Calculated properties

[sX-LDA] Zn3Mo2O9 [P21/m], Ge substituting for Mo (site 2 of 2), 1 in 4: calculated widest gap near the Fermi level = 2.038 eV, calculated gap between filled and empty levels = 0.583 eV, net spin moment of the cell = 2 μB, largest spin moment on one atom = 0.829 μB
[DFT-HSE06] La3Fe5O12 [Ia-3d, cubic]: calculated widest gap near the Fermi level = 2.890 eV, calculated gap between filled and empty levels = 2.890 eV, largest spin moment on one atom = 4.254 μB
[HISS] scheelite-type LuPO4: calculated widest gap near the Fermi level = 8.914 eV, calculated gap between filled and empty levels = 8.914 eV; vs measured: LuPO4 (I41/amd): band gap = 8.3 eV
[DFT-HSE06] ordered Mg0.125Cd0.125Zn0.75S [P-42m, tetragonal], substitutional bismuth impurity at the zinc site (site 1 of 3), substituted fraction x = 1/12 (remark: doubtful: the run may have ended in a false, metastable or unconverged electronic or spin state): calculated widest gap near the Fermi level = 2.053 eV, calculated gap between filled and empty levels = 0.000 eV
[DFT-HSE06] Ba2La2ZnW2O12 [R-3, rhombohedral], neutral native tungsten interstitial, supercell of 38 atoms: calculated widest gap near the Fermi level = 1.614 eV, calculated gap between filled and empty levels = 0.533 eV, net spin moment of the cell = 2 μB, largest spin moment on one atom = 1.162 μB; vs measured: undoped Ba2La2ZnW2O12 (R-3): band gap = 3.75 eV (powder, diffuse reflectance)
[r2SCAN+D4] ordered K1.5Na0.5AgAs [Pm, monoclinic], substitutional cesium impurity at the potassium site (next to 4 Ag, 4 As, 4 K and 3 Na), substituted fraction x = 1/12: calculated widest gap near the Fermi level = 1.289 eV, calculated gap between filled and empty levels = 1.289 eV
[SCAN0] ordered YSc2.5In0.5N4 [C2/m, monoclinic]: calculated widest gap near the Fermi level = 2.313 eV, calculated gap between filled and empty levels = 2.313 eV
[DFT-HSE06] 1T-SnSe2 [P-3m1, trigonal], substitutional magnesium impurity at the tin site, substituted fraction x = 1/9: calculated widest gap near the Fermi level = 0.787 eV, calculated gap between filled and empty levels = 0.000 eV; vs measured: undoped SnSe2 (P-3m1): band gap = 1.02 eV
[DFT-HSE06] ordered Cd0.4Zn0.6S0.2Te0.8 [Cm, monoclinic], neutral sulfur vacancy, supercell of 40 atoms: calculated widest gap near the Fermi level = 1.788 eV, calculated gap between filled and empty levels = 1.788 eV
[DFT-HSE06] tetragonal PdO, neutral palladium vacancy, supercell of 32 atoms: calculated widest gap near the Fermi level = 0.822 eV, calculated gap between filled and empty levels = 0.000 eV; vs measured: undoped PdO (P42/mmc): optical gap = 0.6 eV (298 K, diffuse reflectance)
[DFT-HSE06] YScN2 [Pmm2, orthorhombic]: calculated widest gap near the Fermi level = 1.023 eV, calculated gap between filled and empty levels = 1.023 eV
[DSH] Ge3Si5 [I-42m], Sn substituting for Ge (site 1 of 2), 1 in 24: calculated widest gap near the Fermi level = 1.059 eV, calculated gap between filled and empty levels = 1.059 eV
[DD-r2SCANH] Rb3OI [Pm-3m, cubic], substitutional tellurium impurity at the iodine site, substituted fraction x = 1/7 (remark: doubtful): calculated widest gap near the Fermi level = 1.906 eV
[HSE12] ordered ZnSe0.25Te0.75 [P-43m, cubic], substitutional antimony impurity at the zinc site, substituted fraction x = 1/16 (remark: doubtful: the step to a band edge, which was taken from another method's bands, may not hold here): calculated widest gap near the Fermi level = 1.135 eV
[DFT-HSE06] GeHfO3 [R3m, rhombohedral], substitutional vanadium impurity at the hafnium site, substituted fraction x = 1/9 (remark: doubtful): calculated widest gap near the Fermi level = 2.758 eV
[optB88-vdW] AgCrO3F [C2/m], N substituting for O (1-fold site), 16.7% N: calculated widest gap near the Fermi level = 0.981 eV, calculated gap between filled and empty levels = 0.225 eV